First-principles data

When monoclinic YLuCl2Br4 (C2, No. 5) is calculated with r2SCAN+D3(BJ), the volume is 32.8 Å³/atom.
When AgBi2S3Cl (P21/m) (-2% biaxial strain in the (001) plane) is calculated with PET-OMAD-S (machine-learned potential), the energy relative to the unstrained cell is 3.870 meV/atom and the mean in-plane stress, positive in tension is -1.442 GPa.
When NiAs-type aluminum arsenide (-2% biaxial strain in the (0001) plane) is calculated with r²SCAN, the lattice constant a is 3.686 Å, the lattice constant c is 5.997 Å, the density is 4.796 g/cm³, the mean distance to the nearest neighbour is 2.603 Å, the shortest distance from As to its first shell of neighbours is 2.603 Å and the longest distance from As to its first shell of neighbours is 2.603 Å. Experimentally, unstrained AlAs (cubic, F-43m) has a density of 3.76 g/cm³ (300 K).
When ZrS2 (P63mc) is calculated with rVV10, the shear modulus (Hill average) is 20.72 GPa, the Young's modulus (Hill average) is 52.67 GPa, the elastic constant C11 is 130.1 GPa, the elastic constant C12 is 28.23 GPa and the elastic constant C13 is 12.03 GPa.
We ran r2SCAN+rVV10 on TaW3Se8 (P-6m2) (+1.6% biaxial strain in the (0001) plane, other dimensions held) and found that its mean distance to the nearest neighbour is 2.562 Å, its shortest distance from Se to its first shell of neighbours is 2.554 Å and its longest distance from Se to its first shell of neighbours is 2.585 Å.
We ran HSE06+D3(BJ) on triclinic C4H8N10O8 (P-1, No. 2) (at 4.5 GPa) (remark: doubtful) and found that its electron effective mass is 3.59 m_e.
When Mg5PbSSe5 (R3) is calculated with PBEsol, the hole mass (harmonic mean over directions) is 1.221 m_e.
We ran MN15-L on trigonal Ag3AlGa2S6 (P31m, No. 157) (P31m order with 67% unlike pairs) and found that its onset of strong absorption (10 per μm) is 2.889 eV, its reflectance at 589 nm is 25.05 %, its refractive index at 589 nm is 3.004, its extinction coefficient at 589 nm is 0.016, its refractive index at 193 nm is 2.412 and its extinction coefficient at 193 nm is 1.704.
We ran r²SCAN on NiNb4 (C2/m) (on the lattice of WNb4) and found that its computed band gap is 0.00 eV.
We ran BEEF-vdW on rhombohedral LiYbS2 (lithium ytterbium sulfide) (R-3m, No. 166) and found that its bulk modulus is 54 GPa.
When MgHg2Zn2Te5 (C2221) is calculated with AK13, the hole mass (harmonic mean over directions) is 0.328 m_e.
When Nb6Cr2Sn (Imm2) (+3% biaxial strain in the (001) plane) is calculated with r²SCAN, the volume is 17.4 Å³/atom.
We ran r2SCAN+rVV10 on monoclinic Sn2PtSe6 (C2/m, No. 12) (+2% biaxial strain in the (001) plane) and found that its energy relative to the unstrained cell is 4.107 meV/atom and its mean in-plane stress, positive in tension is 1.314 GPa.
We ran r²SCAN on cubic Ti15Ru (Pm-3m, No. 221) and found that its density of states within about 0.4 eV of the Fermi level is 1.682 states/eV per atom.
We ran MACE-MPA-0 (machine-learned potential) on monoclinic Ga2Al2NSb3 (C2, No. 5) and found that its volume is 23.7 Å³/atom.
We ran MACE-MPA-0 (machine-learned potential) on rhombohedral In2B3NSb4 (R3m, No. 160) and found that its formation energy is 0.45 eV/atom.
When tetragonal Ti4WCu3 (P4/mmm, No. 123) (-4.5% biaxial strain in the (100) plane) is calculated with r²SCAN, the magnetic moment is 0.29 μB/atom.
When C14 Laves phase NbCo2 is calculated with PBEsol, the volume is 12.2 Å³/atom. Experiment gives NbCo2 (Fd-3m) a volume of 12.95 Å³/atom (diffraction).
We ran HSE06+D3(BJ) on triclinic C16H20S2 (P-1, No. 2) and found that its computed smallest direct gap is 3.378 eV.
We ran LDA on tetragonal Ag4Ru5 (I4/mmm, No. 139) and found that its density of states within about 0.2 eV of the Fermi level is 0.901 states/eV per atom.
When hexagonal W2AlC (P63/mmc, No. 194) is calculated with vdW-DF3-opt1, the volume is 13.2 Å³/atom.
When tetragonal Ba2Ag4Sn3Bi (P-4m2, No. 115) is calculated with GAM, the volume is 30.5 Å³/atom.
We ran HSE06 on rhombohedral BaBi2HfO6 (R3, No. 146) (+2.25% shear strain between [0001] and [1-100]) and found that its computed smallest direct gap is 4.183 eV, its energy relative to the unstrained cell is 0.300 meV/atom and its shear stress is 0.020 GPa.
When tetragonal Cu2MoTe4 (I-42m, No. 121) is calculated with r2SCAN+rVV10, the bulk modulus is 25 GPa.
When Cu4MnSi2S7 (C2) is calculated with PBE0-1/3, the magnetic moment is 0.36 μB/atom.
When CuCd2GaTe4 (Pmn21) is calculated with r²SCAN, the reflectance at 589 nm is 30.63 %, the refractive index at 589 nm is 3.353, the refractive index at 193 nm is 1.541 and the extinction coefficient at 193 nm is 2.212.
We ran PBEsol on rhombohedral K3TaSeTe3 (R3m, No. 160) and found that its volume is 36.0 Å³/atom.
We ran HSE06 on orthorhombic TaMoW6 (Cmmm, No. 65) (remark: doubtful) and found that its density of states within about 0.2 eV of the Fermi level is 0.355 states/eV per atom.
When tetragonal MnNi5Fe2 (I4/mmm, No. 139) (-3% biaxial strain in the (001) plane) is calculated with MEAM (force field), the energy relative to the unstrained cell is 21.30 meV/atom and the mean in-plane stress, positive in tension is -10.34 GPa.
We ran HSE06 on monoclinic ZrTi2WC4 (C2/m, No. 12) and found that its computed band gap is 0.00 eV.
We ran PBEsol on orthorhombic ordered Zr0.5Ti0.5O2 (Pmmm, No. 47) (-1.2% uniaxial strain along [010]) and found that its volume is 11.5 Å³/atom.
When tetragonal Hf3V2C3N2 (I4/mmm, No. 139) (on the lattice of Hf3Nb2C3N2) is calculated with PBEsol+DMFT, the computed band gap is 0.00 eV.